C$_{4}$H$_{9}$NO$_{2}$Se in P$\bar{1}$, triclinic by r2SCAN+D3(BJ) → computed energy band gap 4.26 eV
WCoPt6 in Fmmm by PET-OMat-S (machine-learned potential) (remark: without LO-TO splitting) → ω$_{max}$(Γ) 187 cm⁻¹
Zn7Al in Fm-3m by SG4 → bulk modulus K 87 GPa
CaLaN in P4/nmm, tetragonal by SevenNet-0 (machine-learned potential) (remark: doubtful: it relaxed to a cell whose proportions differ from the given one's by over 8%) → stiffness matrix element C11 27.68 GPa, stiffness matrix element C12 55.97 GPa, stiffness matrix element C13 16.93 GPa, stiffness matrix element C33 13.19 GPa, stiffness matrix element C44 9.20 GPa
H$_{2}$Ca$_{2}$O$_{3}$ in P$\bar{3}$m1, trigonal, +1.6% uniaxial strain along [11-20], other dimensions held by hybrid DFT (HSE06) → computed min. direct gap 5.530 eV, median optical transition energy 11.63 eV
Ga2In5As2Sb5 in R3m, at 1 GPa by DFT (r2SCAN) → a 4.433 angstrom, cell parameter along the c axis 76.17 angstrom, mass per unit volume 5.657 g cm⁻³, mean NN distance 2.661 angstrom, minimum first-shell distance around Sb 2.638 angstrom, d$_{max}$ from Sb to its first coordination shell 2.827 angstrom
NiZn$_{2}$Al in P6$_{3}$/mmc, hexagonal by DFT (PBEsol) → formation energy from the elements -0.27 eV atom⁻¹
LaZn$_{3}$Al in I4mm, tetragonal, +1.6% uniaxial strain along [110], other dimensions held by PET-OMat-S (machine-learned potential) → E$_{strained}$ − E$_{unstrained}$ 1.646 meV/atom, longitudinal stress in uniaxial tension (+) or compression (−) 1.611 GPa
Co$_{4}$NiCu$_{3}$ in R$\bar{3}$m, rhombohedral by TM (remark: doubtful: it includes the strain energy of another functional's geometry) → formation energy from the elements 0.11 eV atom⁻¹
OsIn$_{3}$ in P4$_{2}$/mnm, tetragonal by DFT (PBEsol) → lowest zone-centre optic mode frequency (negative when imaginary) 48.58 cm⁻¹
Hf2V3Co in R-3m, at 15 GPa by SCAN+rVV10 → density of states within about 0.2 eV of the Fermi energy 0.745 states/eV per atom
Gd2MoO6 in I-42m, at 8 GPa by DFT (r2SCAN) → net magnetic moment μ 1.56 μB/atom
La$_{12}$Zn$_{3}$Al in P4/mmm, tetragonal by hybrid DFT (HSE06) → atomic volume 31.2 Å^3/atom
RhNi$_{3}$Al$_{4}$ in P4/mmm, tetragonal by DFT (r2SCAN) → density of states within about 0.2 eV of the Fermi energy 0.501 states/eV per atom, arithmetic mean of the Voigt and Reuss shear moduli 77.10 GPa, Young's modulus E in the Hill approximation 203.0 GPa, stiffness matrix element C11 226.2 GPa, stiffness matrix element C12 166.6 GPa, stiffness matrix element C13 158.6 GPa
NaHSe in P4/nmm, tetragonal by BEEF-vdW (remark: doubtful: it relaxed to a cell whose proportions differ from the given one's by over 8%) → electron effective mass 0.35 mₑ
ordered Hg$_{0.375}$Cd$_{0.625}$S$_{0.875}$Se$_{0.125}$ in P3m1, trigonal by DFT (r2SCAN) → computed energy band gap 0.45 eV
MoFe$_{4}$Au in F$\bar{4}$3m, cubic, +2% biaxial strain in the (001) plane by DFT (r2SCAN) (remark: doubtful) → net magnetic moment μ 1.40 μB/atom
CaCuF$_{6}$ in R$\bar{3}$, rhombohedral by DFT (PBEsol) → formation energy from the elements -2.11 eV atom⁻¹
GdScPb in I4/mmm, tetragonal by DFT (PBEsol) → net magnetic moment μ 2.58 μB/atom
TiTa$_{2}$NiAl$_{8}$ in Pmm2, orthorhombic by DFT (r2SCAN) → density of states within about 0.4 eV of the Fermi energy 0.450 states/eV per atom
LaCuO$_{3}$ in R$\bar{3}$c, rhombohedral, +1% uniaxial strain along [11-20] by DFT (PBEsol) → atomic volume 11.3 Å^3/atom; vs experimental value: unstrained LaCuO3 (R-3c): volume = 11.54 Å³/atom (diffraction)
tetragonal beta-Bi$_{2}$O$_{3}$, +1% biaxial strain in the (001) plane, other dimensions held by hybrid DFT (HSE06) → computed min. direct gap 2.683 eV; vs experimental value: unstrained Bi2O3 (β, tetragonal, P-421c): band gap = 2.58 eV
Cu$_{2}$Ag in I4/mmm, tetragonal by PET-OMat-S (machine-learned potential) → bulk modulus K 119 GPa
Fe2Cu3Ge in P63/mmc by DFT (r2SCAN) (remark: doubtful: two programs disagree under PBEsol) → extinction coefficient at 589 nm 3.558